DFT results

crystal & space group & system & experiment & functional & remark & conduction band minimum below the vacuum level [eV] \\
\hline
tetragonal barium peroxide & - & (110) surface, 13.3 Å film & - & PBEsol & - & 1.05 \\
molybdomenite (lead selenite) & - & 2D slab, 2 layers & - & rev-vdW-DF2 & - & 2.90 \\
InAl₂Sb₃ & P3m1 & (11-20) surface, 6.7 Å film & - & HSE06@PBE & - & 4.47 \\
indium monoselenide & R3m & 2D slab, 3 layers & InSe (layered, R3m): electron affinity = 4.45 eV (few layers) & PBE+D3(BJ) & - & 4.66 \\
Ga₄SeS₃ & Cm & 2D slab, 2 layers & - & PBE+D3(BJ) & doubtful & 4.17 \\
GaAlAsSb & P3m1 & (11-20) surface, 8.4 Å film & - & PBE & - & 3.86 \\
GeSnSSe & R3m & (11-20) surface, 6.0 Å film & - & PBEsol & - & 4.08 \\
BaHfN₂ & R3m & (11-20) surface, 3.6 Å film & - & PBEsol & - & 2.23 \\
α-tin monoxide & P4/nmm & 2D slab, 3 layers & SnO (P4/nmm): electron affinity = 3.8 eV (printed film about 4 nm thick, UPS) & r²SCAN & - & 3.77 \\
MgBe₂As₂ & P-3m1 & (11-20) surface, 3.8 Å film & - & HSE06@PBE & - & 3.20 \\
InAl₂P₃ & P3m1 & (11-20) surface, 8.0 Å film & - & HSE06@PBE & - & 3.89 \\
orthorhombic zinc monoantimonide & Pbca & (001) surface, 12.1 Å film & - & PBEsol & - & 4.46 \\
polar orthorhombic zirconia & - & (100) surface, 7.9 Å film & ZrO2 (phase not stated): electron affinity = 2.4 eV & PBEsol & doubtful: the cells may differ in a second way, such as a distortion that only some of them made, so their differences needn't come from the stated change & 3.74 \\
LiCuCl₂ & P3m1 & (11-20) surface, 3.9 Å film & - & PBE+D3 & - & 2.63 \\
CaC2 & I4/mmm & (001) surface, 6.3 Å film & - & LDA & - & 3.98 \\
InGaTe₂ & - & 2D slab & - & r²SCAN & doubtful & 3.97 \\
In4AlP3As2 & Cm & (010) surface, 8.3 Å film & - & PBEsol & - & 4.03 \\
wurtzite mercury telluride & - & (11-20) surface, 9.2 Å film & HgTe (F-43m): electron affinity = 5.5 eV & PBEsol & - & 4.17 \\
bct C & I4/mmm & (101) surface, 10.8 Å film, hydrogen-capped & - & PBE & - & 0.96 \\
AlSb & F-43m & (110) surface, 19.6 Å film & electron affinity = 3.6 eV ((110) face, photoelectric threshold minus the band gap) & r²SCAN & - & 4.21 \\
silicon & - & (111) surface, 12.6 Å film, hydrogen-capped & - & HSEsol & - & 3.65 \\
SrS & - & (110) film, about 8 Å thick, with Sn for the outermost Sr & - & PBE & - & 4.18 \\
SrCa2F6 & - & (110) film, about 10 Å thick ({111} on the underlying cubic axes), with H for the outermost F & - & PBE0@PBE & - & 0.72 \\
W₂MoS₃Se₃ & - & 2D slab & - & HSE06@PBE & doubtful & 3.16 \\